With DFT-HSE06, we obtain for the calcium silver tin sulfide CaAg2SnS4 [I222] a calculated minimum direct band gap of 2.06 eV, a calculated energy gap including spin-orbit interaction of 1.25 eV and a calculated E_g^dir (with SOC) of 2.06 eV.
With DFT-HSE06, we obtain for Br2Cl4K2Th [I4/mmm] a calculated minimum direct band gap of 5.76 eV, a calculated energy gap including spin-orbit interaction of 5.64 eV and a calculated E_g^dir (with SOC) of 5.64 eV.
Calculations on SrAg2MgCl6 [R3] with DFT-HSE06 yield a calculated minimum direct band gap of 4.20 eV and a calculated energy gap including spin-orbit interaction of 4.14 eV.
With r²SCAN+U, we obtain for the sodium nickel oxide Na2Ni3O5 [P-1] a calculated minimum direct band gap of 0.78 eV.
With DFT-HSE06, we obtain for Na4Zr2Ge3O12 [R-3c] a calculated minimum direct band gap of 5.59 eV and a calculated energy gap including spin-orbit interaction of 5.59 eV.
With DFT-r2SCAN, we obtain for Sc11Sb3O24 [P1] a calculated minimum direct band gap of 3.65 eV and a calculated energy gap including spin-orbit interaction of 3.65 eV.
With DFT-HSE06, we obtain for the gadolinium niobium oxide Gd3NbO7 [Pnma] a calculated minimum direct band gap of 4.39 eV.
Calculations on H3SbY2 [C2/m] with DFT-HSE06 yield a calculated minimum direct band gap of 0.84 eV, a calculated energy gap including spin-orbit interaction of 0.53 eV and a calculated E_g^dir (with SOC) of 0.80 eV.
Calculations on the lanthanum manganese indium sulfide LaMnInS3 [P21/m] with DFT-HSE06 yield a calculated minimum direct band gap of 2.55 eV.
With DFT-HSE06, we obtain for CuH4NSe4W [P1] a calculated minimum direct band gap of 2.21 eV, a calculated energy gap including spin-orbit interaction of 1.72 eV and a calculated E_g^dir (with SOC) of 2.18 eV.
Calculations on the potassium thallium ruthenium chloride K2TlRuCl6 [P-1] with r²SCAN+rVV10 yield a calculated minimum direct band gap of 0.59 eV and a calculated energy gap including spin-orbit interaction of 0.49 eV.
Calculations on InWO4F [C2/m] with DFT-HSE06 yield a calculated minimum direct band gap of 6.15 eV, a calculated energy gap including spin-orbit interaction of 6.11 eV and a calculated E_g^dir (with SOC) of 6.13 eV.
Calculations on the scandium chromium oxide ScCrO4 [Fddd] with DFT-HSE06 yield a calculated minimum direct band gap of 1.54 eV.
With DFT-HSE06, we obtain for the cesium cobalt chromium chloride CsCoCrCl6 [C2] a calculated minimum direct band gap of 3.89 eV.
Calculations on C4H20Cl4CoN2O4 [P-1] with DFT-HSE06 yield a calculated minimum direct band gap of 4.91 eV.
Calculations on the barium mercury selenide BaHgSe2 [Pmc21] with DFT-HSE06 yield a calculated minimum direct band gap of 1.62 eV, a calculated energy gap including spin-orbit interaction of 1.47 eV and a calculated E_g^dir (with SOC) of 1.53 eV. When it is measured, the band gap is 1.56 eV (optical diffuse reflectance spectroscopy).